Simulation summary

As1 S2 Sb2 (C2/m) (+3% biaxial strain in the (100) plane) was studied in HSE06+D3, where its computed minimum direct band gap equals 0.849 eV, its elastic strain energy equals 10.07 meV atom⁻¹ and its avg. in-plane stress (+ = tension) equals 2.196 GPa.
Cd4S3Te (Cmmm) was studied in M06-HF, where its computed minimum direct band gap equals 5.189 eV.
Ag3 P11 (Cm) (+2% biaxial strain in the (100) plane, other dimensions held) was studied in GLLB-SC, where its computed minimum direct band gap equals 1.943 eV.
Within DFT-r2SCAN, Al1 Cs1 Se2 (C2/c) (on the lattice of CsGaSe2) is found to have a computed minimum direct band gap of 3.368 eV.
Ga7 In1 S1 Se7 (P3m1) (+3% biaxial strain in the (0001) plane) was studied in HSE06@PBE, where its computed minimum direct band gap equals 0.866 eV.
CsKS (Pnma) (on the lattice of RbKS) was studied in DFT-HSE06, where its computed minimum direct band gap equals 3.734 eV.
Within DFT-HSE06, Bi1 Na1 S2 (R3m) is found to have a computed minimum direct band gap of 2.279 eV and a hole effective mass (harmonic mean over directions) of 0.862 mₑ. Experimentally, Bi1 Na1 S2 (alloy, Fm-3m) has a band gap of 1.4 eV (nanostructure, optical absorption).
Within DD-RSH-CAM+SOC, HfPt2S3Se3 (P3m1) is found to have a computed minimum direct band gap of 1.416 eV.
Within DFT (LDA), Bi2 Se3 (C2/m) (at 3 GPa) (remark: doubtful: the gap is so narrow that the bands may be crossed or inverted) is found to have a computed minimum direct band gap of 0.092 eV. Measurements on Bi2 Se3 (tetradymite, R-3m) at ambient pressure find a band gap of 0.27 eV (298 K).
C2 Li2 Mg1 O6 (R-3) was studied in DFT (LDA), where its computed minimum direct band gap equals 5.154 eV.
MgWN2 (P63/mmc) (-1% biaxial strain in the (0001) plane) was studied in DFT-PBEsol, where its computed minimum direct band gap equals 1.790 eV.
Within rVV10, C$_{10}$H$_{10}$Br$_4$N$_2$Pt (C2/m) (+4.5% shear strain between [001] and [010]) is found to have a computed minimum direct band gap of 0.624 eV.
BaWO4 (Cmcm) was studied in DFT-HSE06, where its computed minimum direct band gap equals 3.436 eV.
Within HSEsol, Cd6S2SeTe3 (Cm) is found to have a computed minimum direct band gap of 1.117 eV.
Within DFT-r2SCAN, C1 N4 Si2 (Aea2) (-3% biaxial strain in the (010) plane) is found to have a computed minimum direct band gap of 4.895 eV.
Mg1 O6 Sn5 (P4mm) was studied in HSE06@PBE, where its computed minimum direct band gap equals 1.988 eV.
Within HSE06+D3, C$_8$H$_8$N$_2$S$_2$ (C2/c) (at 3 GPa) is found to have a computed minimum direct band gap of 2.035 eV.
NbOBrI2 (C2/m) was studied in GW (G0W0@r²SCAN), where its computed minimum direct band gap equals 2.076 eV.
Within DFT-r2SCAN, BaSiSe3 (C2/m) is found to have a computed minimum direct band gap of 2.753 eV.
Within vdW-DF-cx, Cl2 H1 Tl1 (P2$_1$/m) (remark: doubtful: it relaxed to a cell whose proportions differ from the given one's by over 8%) is found to have a computed minimum direct band gap of 3.649 eV.
Within GW (G0W0@HSE06), Ca2 Ga2 O5 (Ima2) (-2% biaxial strain in the (001) plane) is found to have a computed minimum direct band gap of 5.183 eV.
Ag2 As1 Cs4 P1 (Amm2) was studied in MS2, where its computed minimum direct band gap equals 1.209 eV.
As1 Cu1 Li1 Rb1 (P2$_1$/m) (+1% biaxial strain in the (001) plane) was studied in GW (G0W0@HSE06), where its computed minimum direct band gap equals 1.681 eV.
Ni1 O8 Pd1 Pt2 (P-1) was studied in DFT-HSE06, where its computed minimum direct band gap equals 1.800 eV and its hole effective mass (harmonic mean over directions) equals 1.431 mₑ.